Computed values

Formula, Symmetry, Case, Method, Result, observed
B20 cobalt monosilicide, -, +3.6% isotropic strain within the (001) plane, DFT (PBEsol), softest optical mode frequency at q = 0 (negative if unstable) 164.4 cm^-1, -
Ni7AuIn4, P2/m, -, SevenNet-l3i5 (machine-learned potential), softest optical mode frequency at q = 0 (negative if unstable) 17.66 cm^-1, -
HfVS4, Pc, -, MACE-MPA-0 (machine-learned potential), softest optical mode frequency at q = 0 (negative if unstable) 64.91 cm^-1, -
gallium telluride, -, "2D form, +2% in-plane biaxial strain", PET-MAD-S 1.6 (machine-learned potential), softest optical mode frequency at q = 0 (negative if unstable) 44.57 cm^-1, -
ordered Si0.5Ge0.5, Pmma, -, DFT (PBEsol), softest optical mode frequency at q = 0 (negative if unstable) 93.09 cm^-1, -
ordered InP0.2As0.8, I-4m2, -, MACE-MPA-0 (machine-learned potential), softest optical mode frequency at q = 0 (negative if unstable) 44.84 cm^-1, -
MoSSe, -, "2D form, +4.8% in-plane biaxial strain", r2SCAN meta-GGA, softest optical mode frequency at q = 0 (negative if unstable) 113.2 cm^-1, -
ordered PbS0.6Te0.4, I4/mmm, -, PET-MAD-S 1.6 (machine-learned potential), softest optical mode frequency at q = 0 (negative if unstable) -68.38 cm^-1, -
RhAl3, Pm-3m, -, DFT (PBE), softest optical mode frequency at q = 0 (negative if unstable) 129.9 cm^-1, -
ordered InCl0.5I0.5, P4/mmm, -, r2SCAN meta-GGA, softest optical mode frequency at q = 0 (negative if unstable) -71.61 cm^-1, -
2H-silicon carbide, P63mc, +1% isotropic strain within the (0001) plane, DFT (PBE), softest optical mode frequency at q = 0 (negative if unstable) 257.3 cm^-1; ε∞ (isotropic average) 7.097, "unstrained SiC (P63mc): electronic permittivity 6.84 (along c, long-wavelength limit of Cauchy fit to measured indices)"
Pb2ZrSnO6, R3m, -, MACE-MPA-0 (machine-learned potential), softest optical mode frequency at q = 0 (negative if unstable) -84.37 cm^-1, -
MoWO6, P4/mmm, +1% biaxial strain in the (001) plane, DFT (PBE), softest optical mode frequency at q = 0 (negative if unstable) -409.6 cm^-1, -
CaMg2Bi2, P-3m1, +1% isotropic strain within the (0001) plane, DFT (PBEsol), softest optical mode frequency at q = 0 (negative if unstable) 56.42 cm^-1, -
WIr2Al, Fm-3m, -, MACE-MPA-0 (machine-learned potential), softest optical mode frequency at q = 0 (negative if unstable) -40.70 cm^-1, -
Sr2SnPbO6, I4/m, -, DFT (PBEsol), softest optical mode frequency at q = 0 (negative if unstable) -109.2 cm^-1, -